| Compound | Space group | System | Theory | Remark | Result | experiment |
|---|---|---|---|---|---|---|
| CdZn$_3$W$_4$O$_{16}$ | P2, #3 | - | DFT-r2SCAN | - | low-frequency dielectric constant 18 | - |
| K2ThSnS4 | P2/m | - | HISS+SOC | - | cell volume per atom 28 A^3/atom | - |
| SnGe$_4$ | Imma, #74 | - | PET-OMat-S (machine-learned potential) | - | heat of formation 0.0 eV/atom | - |
| La4Ti2MgZnN2 | I4/mmm | - | r2SCAN+rVV10 | - | calculated bandgap energy 0.0 eV | - |
| nitrogen (N) | Cmcm, #63 | +3% uniaxial strain along [010] | HSE06+D3 | - | calculated bandgap energy 9.6 eV | N2 (Pa-3): optical gap = 8.5 eV (film, 6 K, VUV absorption) |
| Zr$_2$TiAl | Fm$\bar{3}$m, #225 | - | EAM (force field) | - | cell volume per atom 20 A^3/atom | - |
| Cu5Sn | C2/m | - | DFT-PBEsol | - | heat of formation 0.0 eV/atom | - |
| TiV3 | Fm-3m | - | DFT-HSE06 | - | density of electronic states g(E) within roughly 0.2 eV on either side of the Fermi level 1.355 states/eV per atom; Fermi velocity averaged over the Fermi surface 4.162 10⁵ m/s | - |
| Ti$_4$WV$_3$C$_4$ | R3m, #160 | - | PET-OMAD-S (machine-learned potential) | doubtful: the cell is unstable against strain in DFT | VRH shear modulus G 34.68 GPa; Young's modulus E in the Hill approximation 97.50 GPa; elastic stiffness constant C$_{11}$ 276.1 GPa; elastic stiffness constant C$_{12}$ 137.3 GPa; elastic stiffness constant C$_{13}$ 104.9 GPa; elastic stiffness constant C$_{33}$ 307.0 GPa | - |
| Ti$_2$SiGe | Cmmm, #65 | - | DFT (LDA) | - | calculated bandgap energy 0.0 eV | - |
| Au$_2$ZnSnS$_4$ | I$\bar{4}$2m, #121 | on the lattice of Ag2ZnSnS4 | PET-OMAD-S+D3(BJ) (machine-learned potential) | without LO-TO splitting | highest optical phonon frequency at Γ 321 cm⁻¹ | - |
| RbCuC$_2$ | P4$_2$/mmc, #131 | - | AM05 | - | calculated bandgap energy 2.0 eV | - |